We ran r2SCAN+rVV10 on tetragonal Sr<sub>4</sub>As<sub>2</sub>O in I4/mmm, tetragonal and found that its magnetization M is 0.00 μB per atom.
We ran r2SCAN on Cr5O8 in C2/m and found that its ρ is 5.09 g/cm3, its energy above the lowest-energy combination of other phases is 57 meV per atom, its cohesive energy is 5.41 eV/atom and its electronic density of states at the Fermi level N(E<sub>F</sub>) is 0.07 per eV per atom.
We ran r2SCAN+rVV10 on orthorhombic Na<sub>3</sub>Tl<sub>2</sub>Bi<sub>3</sub> in Cmcm, orthorhombic and found that its magnetization M is 0.00 μB per atom.
When CrWBr6 in P-31m is calculated with r2SCAN+rVV10, the magnetization M is 0.00 μB per atom.
When triclinic Li<sub>2</sub>Ni<sub>3</sub>F<sub>12</sub> in P-1, triclinic is calculated with r2SCAN (remark: the magnetic order is undecided), the largest atomic magnetic moment is 1.65 μ_B, the μ_0M_s is 0.13 T and the lowest energy among non-FM spin configurations, referenced to FM is 0.0 meV per magnetic atom.
We ran r2SCAN+D3 on orthorhombic BiAuSCl<sub>2</sub> in Cmcm, orthorhombic and found that its atomic volume is 24.0 A^3/atom.
When trigonal LiCdAlF<sub>6</sub> in P312, trigonal is calculated with r2SCAN+rVV10, the formation energy per atom is -3.16 eV/atom.
We ran r2SCAN on hexagonal Th<sub>3</sub>Ru<sub>2</sub>PtAl<sub>3</sub> in P-62m, hexagonal and found that its magnetization M is 0.00 μB per atom.
When orthorhombic BaAuRuO<sub>5</sub> in Cmcm, orthorhombic is calculated with r2SCAN, the largest atomic magnetic moment is 1.37 μ_B, the μ_0M_s is 0.00 T and the lowest energy among non-FM spin configurations, referenced to FM is -135 meV per magnetic atom.
We ran LDA on BaPd4Ge4 in I422 (compare: mixture) and found that its volume in the local-density approximation is 19.10 A^3/atom and its LDA formation energy is -0.589 eV/atom.
When rhombohedral LiNiF<sub>3</sub> in R3c, rhombohedral is calculated with r2SCAN+U, the largest atomic magnetic moment is 1.74 μ_B, the μ_0M_s is 0.00 T and the lowest energy among non-FM spin configurations, referenced to FM is -20 meV per magnetic atom.
We ran r2SCAN on tetragonal RbLiPt in P4/nmm, tetragonal and found that its magnetization M is 0.00 μB per atom.
We ran r2SCAN on tetragonal ScPd<sub>2</sub>Ga<sub>7</sub> in I4/mmm, tetragonal (no spin) and found that its formation energy per atom is -0.50 eV/atom.
When monoclinic BaB<sub>2</sub>O<sub>2</sub>F<sub>4</sub> in C2, monoclinic is calculated with PBE, the formation energy per atom is -3.05 eV/atom.
When monoclinic Co<sub>3</sub>Te<sub>2</sub>Se<sub>2</sub> in C2/m, monoclinic is calculated with r2SCAN+rVV10, the ρ is 7.74 g/cm3, the energy above the lowest-energy combination of other phases is 50 meV per atom, the cohesive energy is 3.83 eV/atom and the electronic density of states at the Fermi level N(E<sub>F</sub>) is 0.34 per eV per atom.
When monoclinic Na<sub>2</sub>LiBO<sub>3</sub> in P2<sub>1</sub>/m, monoclinic is calculated with HSE06, the calculated energy gap is 5.14 eV.
When tetragonal PrFeCo<sub>3</sub>Si<sub>4</sub> in I4/mmm, tetragonal is calculated with r2SCAN, the G-modulus is 109 GPa and the elastic modulus (E) is 269 GPa.
We ran r2SCAN+rVV10 on monoclinic Tl<sub>2</sub>Pb<sub>2</sub>S<sub>3</sub> in C2/c, monoclinic and found that its atomic volume is 28.0 A^3/atom.
When Ta2O5 (Pmmm) is measured, the volume is 12.73 Å³/atom (diffraction). We ran r2SCAN on tetragonal tantala in I-4m2, tetragonal and found that its atomic volume is 13.9 A^3/atom.
We ran r2SCANh on monoclinic FrCuF<sub>3</sub> in C2/c, monoclinic and found that its energy gap at the r²SCANh level is 3.51 eV and its difference between the direct and fundamental band gaps (r2SCANh) is 0.00 eV.
We ran r2SCAN+rVV10 on triclinic Re(PO<sub>4</sub>)F in P-1, triclinic and found that its largest atomic magnetic moment is 1.43 μ_B, its μ_0M_s is 0.00 T and its lowest energy among non-FM spin configurations, referenced to FM is -23 meV per magnetic atom.
We ran r2SCAN on orthorhombic Y<sub>6</sub>Co<sub>2</sub>Ga in Immm, orthorhombic and found that its ρ is 5.35 g/cm3, its energy above the lowest-energy combination of other phases is 19 meV per atom, its cohesive energy is 4.33 eV/atom and its electronic density of states at the Fermi level N(E<sub>F</sub>) is 0.65 per eV per atom.
When tetragonal Ba<sub>4</sub>Bi<sub>2</sub>I in I-42d, tetragonal is calculated with r2SCAN, the atomic volume is 43.5 A^3/atom.
When hexagonal MnPdAs in P-62m, hexagonal is calculated with PBE, the ρ is 8.20 g/cm3, the energy above the lowest-energy combination of other phases is 76 meV per atom, the cohesive energy is 3.75 eV/atom and the electronic density of states at the Fermi level N(E<sub>F</sub>) is 0.47 per eV per atom.
When orthorhombic Sc<sub>3</sub>AlO<sub>6</sub> in Pna2<sub>1</sub>, orthorhombic is calculated with HSE06, the calculated energy gap is 5.92 eV.
When orthorhombic Y<sub>5</sub>Pd<sub>4</sub> in Cmcm, orthorhombic is calculated with r2SCAN, the ρ is 6.59 g/cm3, the cohesive energy is 4.89 eV/atom and the electronic density of states at the Fermi level N(E<sub>F</sub>) is 0.72 per eV per atom.
We ran DD-r2SCANH on tetragonal Si<sub>3</sub>O<sub>4</sub>F<sub>4</sub> in I-42d, tetragonal and found that its difference between the lowest direct and fundamental band gaps (E<sub>dir</sub> − E<sub>g</sub>) in DD-r2SCANH is 0.00 eV.
We ran r2SCAN+rVV10 on Cs2LaS2 in R-3m and found that its magnetization M is 0.00 μB per atom.
We ran PBE linear response, mean field on Fe2IrSi in P4/nmm (transition: Curie) and found that its linear-response mean-field estimate of the Curie point is 1723 K.
When tetragonal CaNi<sub>2</sub>Ge<sub>2</sub> in I4/mmm, tetragonal is calculated with PBE, the formation energy per atom is -0.54 eV/atom.
As measured, Sb2O3 (Pccn) has a volume of 16.50 Å³/atom (diffraction). We ran r2SCAN on orthorhombic antimony(III) oxide in Pccn, orthorhombic and found that its atomic volume is 17.1 A^3/atom.
We ran r2SCAN on Sn3As2 in R-3m and found that its formation energy per atom is -0.03 eV/atom.